Compound	Symmetry	Case	Method	Remark	Result	experiment
ordered PbS0.25Se0.25Te0.5	#44	-	GFN1-xTB (tight binding)	-	relative energy E_rel (reference: P4/mmm ordering) -31.95 meV atom⁻¹	-
ordered NbMo2.5W2.5	#13	(001) biaxial strain, ε = +0.5%	GGA-PBEsol	-	calculated E_gap 0.00 eV	-
Ba2SnTe3	#15	-	HSE	-	atomic volume 40.7 Å³/atom	-
C12H12Cl4N2Pt	P-1	-	r2SCAN+D3(BJ)	-	ΔEf -0.23 eV per atom	-
CrF5	#12	lattice parameters set to MoF5 values	rev-vdW-DF2	-	largest atomic spin magnetic moment 0.949 μ_B	-
Ca3ZnO4	#38	-	r²SCAN	-	E_onset (α = 10 μm⁻¹) 3.918 eV; 589 nm reflectivity 9.538 %; index of refraction n for 589 nm light 1.894; 589 nm extinction coefficient 0.000; index of refraction n for 193 nm light 2.177; 193 nm extinction coefficient 0.761	-
CdGeS2	P4/mmm	-	GGA-PBEsol	-	elastic stiffness coefficient c33 166.0 GPa; elastic stiffness coefficient c44 29.85 GPa; νH 0.280; longitudinal sound velocity vl (polycrystalline) 4.993 km/s; vt (polycrystal) 2.762 km/s; Debye temperature from elastic constants 341.0 K	-
NbPdSi	#62	ε = +2% along [100], all other strain components zero	r²SCAN	-	average distance from each atom to its closest neighbor 2.519 Å; min. Si–1NN distance 2.425 Å; maximum distance from Si to its first-shell neighbors 2.773 Å	-
Mo3GaC2	P63/mmc	-	HSE	-	lowest optical phonon frequency at Γ (imaginary shown as negative) 52.03 cm^-1	-
CeCu2Si2	#139	12 GPa	MACE-MPA-0 (machine-learned potential)	-	atomic volume 15.1 Å³/atom	CeCu2Si2 (I4/mmm) at ambient pressure: volume = 16.59 Å³/atom (198 K, diffraction)
corundum-type In2O3	R-3c	+1.5% shear strain between [0001] and [1-100]	GGA-PBEsol	doubtful	directionally averaged hole effective mass (harmonic mean) 1.591 mₑ	-
La2LuAg	I4/mmm	-	MACE-MPA-0 (machine-learned potential)	-	shear modulus (VRH average) 19.70 GPa; E_Hill 49.23 GPa; elastic stiffness coefficient c11 63.01 GPa; elastic stiffness coefficient c12 22.72 GPa; elastic stiffness coefficient c13 23.44 GPa; elastic stiffness coefficient c33 38.03 GPa	-